Computed values

SevenNet-0 (machine-learned potential) run on TaO2 [I41/amd] finished: average volume per atom = 12.5 Å³/atom; vs lab value: TaO2 (I41/a): volume = 11.31 Å³/atom (diffraction)
SevenNet-0 (machine-learned potential) run on MgNi4Ga3 [R-3m, no. 166], at 8 GPa finished: average volume per atom = 12.1 Å³/atom
DFT-PBEsol run on Mg4SSeTe2 [C2/m, no. 12] finished: average volume per atom = 22.2 Å³/atom
DFT (LDA) run on U2CoC2 [I4/mmm, no. 139] finished: average volume per atom = 13.1 Å³/atom
r²SCAN+D3(BJ) run on Ba2N (dibarium nitride) [R-3m, no. 166] finished: average volume per atom = 34.7 Å³/atom; vs lab value: volume = 35.03 Å³/atom (293 K, diffraction)
DFT-PBEsol run on IrCoNi2Si8 [R-3m, no. 166], at 6 GPa finished: average volume per atom = 13.0 Å³/atom
DFT-PBEsol run on WPS5 [C2/c] finished: average volume per atom = 20.8 Å³/atom
DFT-r2SCAN run on Mg4In4Ga [Cm] finished: average volume per atom = 22.5 Å³/atom
HSE06+D3 run on CCl3F [Pnma], at 6 GPa finished: average volume per atom = 17.5 Å³/atom
MACE-MPA-0 (machine-learned potential) run on Ru5Co2Ni [R-3m, no. 166] finished: average volume per atom = 13.1 Å³/atom
r²SCAN+rVV10 run on CoSc2O [R-3m], -2% uniaxial strain along [0001] finished: average volume per atom = 13.3 Å³/atom
r²SCAN+rVV10 run on GaBNSb [P3m1, no. 156], at 4.5 GPa finished: average volume per atom = 14.6 Å³/atom
EAM (force field) run on Ag5Al3 [P3m1, no. 156] finished: average volume per atom = 16.9 Å³/atom
DFT-PBEsol run on Mg2CuInSe4 [P1, no. 1], P1 order with 54% unlike pairs finished: average volume per atom = 25.1 Å³/atom
PET-OMat-S+D3(BJ) (machine-learned potential) run on AgAuS [Ima2], P1 order with 50% unlike pairs finished: average volume per atom = 21.9 Å³/atom
AM05 run on CaSnO3 [I4/mcm] finished: average volume per atom = 12.8 Å³/atom; vs lab value: CaSnO3 (Pm-3m): volume = 10.97 Å³/atom (diffraction)